{"formula": "smithsonite (ZnCO3)", "sg": "R-3c", "case": "-1% biaxial strain in the (11-20) plane", "xc": "TASK", "theoretical smallest direct gap [eV]": 6.251}
{"formula": "PtZrSSe3", "sg": "Pm", "case": "on the lattice of TiPtSSe3", "xc": "HSE12s", "theoretical smallest direct gap [eV]": 0.871}
{"formula": "Ag5BrI4", "sg": "I4/mmm", "case": "-2% biaxial strain in the (110) plane", "xc": "DFT (r2SCAN)", "theoretical smallest direct gap [eV]": 2.535}
{"formula": "Ga3InAs4", "sg": "Pmm2", "case": "-0.5% biaxial strain in the (010) plane", "measured": "In0.25Ga0.75As (alloy, F-43m): band gap 1.18 eV (film, strained on GaAs, optical measurement)", "xc": "HISS", "theoretical smallest direct gap [eV]": 1.463, "energy relative to the unstrained cell [meV/atom]": 0.604, "mean in-plane stress, positive in tension [GPa]": -0.825}
{"formula": "ZnCu2I4", "sg": "I-42m", "case": "-1% uniaxial strain along [100]", "measured": "ZnCu2I4 (I-42m): band gap 3.1 eV (film, optical absorption)", "xc": "GFN1-xTB (tight binding)", "theoretical smallest direct gap [eV]": 2.849}
{"formula": "AlLuY2O6", "sg": "R-3", "xc": "r2SCAN0+SOC", "theoretical smallest direct gap [eV]": 6.989}
{"formula": "magnesium cyanamide", "sg": "R-3m", "case": "-2.4% uniaxial strain along [11-20], other dimensions held", "xc": "sX-LDA", "theoretical smallest direct gap [eV]": 5.224}
{"formula": "In2SbP", "sg": "P-4m2", "xc": "hybrid DFT (HSE06)", "theoretical smallest direct gap [eV]": 0.357}
{"formula": "Ba2TiSnO6", "sg": "Fm-3m", "xc": "hybrid DFT (HSE06)", "theoretical smallest direct gap [eV]": 4.537}
{"formula": "chalcopyrite lithium aluminum telluride", "xc": "mBJ", "theoretical smallest direct gap [eV]": 3.173}
{"formula": "NaCl-type strontium oxide", "case": "+0.75% uniaxial strain along [001]", "measured": "SrO (Fm-3m): smallest direct gap 5.79 eV (at X, at an unstated temperature, by optical measurements, on a single crystal)", "xc": "DFT-PBEsol", "theoretical smallest direct gap [eV]": 3.255}
{"formula": "HgSnBaO2Cl2", "sg": "Cm", "case": "on the lattice of SnPbHgO2Cl2", "xc": "DD-r2SCANH", "theoretical smallest direct gap [eV]": 4.308}